{"formula": "monoclinic Nb6C5", "xc": "r2SCAN meta-GGA", "formation energy [eV/atom]": -0.7}
{"formula": "Ni3Sn", "sg": "P63/mmc", "xc": "OFR2", "formation energy [eV/atom]": -0.2, "measured": "formation enthalpy = -0.243 eV/atom (LT, 298 K)"}
{"formula": "L12 hafnium trialuminide", "xc": "r2SCAN meta-GGA", "formation energy [eV/atom]": -0.4, "measured": "HfAl3 (I4/mmm): formation enthalpy = -0.3835 eV/atom (powder, 300 K, high-temperature direct drop calorimetry)"}
{"formula": "Zr4MoZn3", "sg": "Im-3m", "xc": "r2SCAN meta-GGA", "formation energy [eV/atom]": -0.2}
{"formula": "Mg2ZnS3", "sg": "Cmc21", "xc": "r2SCAN+rVV10", "formation energy [eV/atom]": -1.4}
{"formula": "Mn1 Ni2", "sg": "No. 71", "xc": "r2SCAN meta-GGA", "formation energy [eV/atom]": -0.1}
{"formula": "Gd2Mo3O12", "sg": "P-421m", "xc": "r2SCAN meta-GGA", "formation energy [eV/atom]": -2.7}
{"formula": "zincochromite (zinc chromite)", "xc": "r2SCAN meta-GGA", "formation energy [eV/atom]": -2.3, "measured": "formation enthalpy = -1554 kJ/mol, or -2.3008 eV/atom (298 K)"}
{"formula": "Ni5 P2 Sr1", "sg": "No. 71", "xc": "r2SCAN meta-GGA", "formation energy [eV/atom]": -0.6}
{"formula": "zirconium monotelluride", "sg": "No. 187", "xc": "r2SCAN meta-GGA", "formation energy [eV/atom]": -1.0}
{"formula": "orthorhombic zinc tin nitride", "sg": "No. 33", "xc": "r2SCAN meta-GGA", "formation energy [eV/atom]": -0.1}
{"formula": "Ca1 Cu4 Pd1", "sg": "No. 65", "xc": "r2SCAN meta-GGA", "formation energy [eV/atom]": -0.3}
{"formula": "Y4TeSe3", "sg": "P63/mmc", "xc": "r2SCAN meta-GGA", "formation energy [eV/atom]": -1.9}
{"formula": "Ni4 Sn2 Sr1", "sg": "No. 140", "xc": "r2SCAN meta-GGA", "formation energy [eV/atom]": -0.3}
{"formula": "zinc-blende GaN", "sg": "F-43m", "xc": "r2SCAN+rVV10", "formation energy [eV/atom]": -0.7, "measured": "GaN (P63mc): formation enthalpy = -37.7 kcal/mol (N2 equilibrium pressure)"}
{"formula": "L12 ZrAl3", "sg": "Pm-3m", "xc": "r2SCAN meta-GGA", "formation energy [eV/atom]": -0.5, "measured": "ZrAl3 (I4/mmm): formation enthalpy = -206 kJ/mol (at 298 K, by solution calorimetry)"}
{"formula": "Al2 Mn1 Si1", "sg": "No. 136", "xc": "r2SCAN meta-GGA", "formation energy [eV/atom]": -0.2}
{"formula": "Al1 W1", "sg": "No. 129", "xc": "r2SCAN meta-GGA", "formation energy [eV/atom]": 0.1}
{"formula": "Mn2Co3Si", "sg": "Cmmm", "xc": "r2SCAN meta-GGA", "formation energy [eV/atom]": -0.3}
{"formula": "As1 Ba1 F1 Zn1", "sg": "No. 129", "xc": "r2SCAN meta-GGA", "formation energy [eV/atom]": -2.1}
{"formula": "In3 Mg2 Zr1", "sg": "No. 65", "xc": "r2SCAN meta-GGA", "formation energy [eV/atom]": -0.3}
{"formula": "Au1 Ga1 K1", "sg": "No. 62", "xc": "r2SCAN meta-GGA", "formation energy [eV/atom]": -0.3}
{"formula": "Ag1 Bi2 Ni1", "sg": "No. 164", "xc": "r2SCAN meta-GGA", "formation energy [eV/atom]": 0.0}
{"formula": "Ag3Al", "sg": "Pm-3m", "xc": "r2SCAN meta-GGA", "formation energy [eV/atom]": 0.0}
{"formula": "Mn2AlB2 MAB phase", "sg": "Cmmm", "xc": "rev-vdW-DF2", "formation energy [eV/atom]": -0.5}
{"formula": "Ge1 O6 Te2", "sg": "No. 14", "xc": "r2SCAN meta-GGA", "formation energy [eV/atom]": -1.3}
{"formula": "rock-salt LuTe", "sg": "Fm-3m", "xc": "r2SCAN+rVV10", "formation energy [eV/atom]": -1.3}
{"formula": "Ge2 Te3", "sg": "No. 162", "xc": "r2SCAN+rVV10", "formation energy [eV/atom]": 0.0}
{"formula": "Ba2 Ir1 O4", "sg": "No. 139", "xc": "r2SCAN meta-GGA", "formation energy [eV/atom]": -2.1}
{"formula": "Cs2 Hf1 O12 Te3", "sg": "No. 166", "xc": "r2SCAN meta-GGA", "formation energy [eV/atom]": -1.8}
{"formula": "CrB-type yttrium monosilicide", "xc": "r2SCAN meta-GGA", "formation energy [eV/atom]": -0.9, "measured": "formation enthalpy = -135 kJ/mol (298 K)"}
{"formula": "Cd3 S1 Te2", "sg": "No. 9", "xc": "r2SCAN meta-GGA", "formation energy [eV/atom]": -0.6}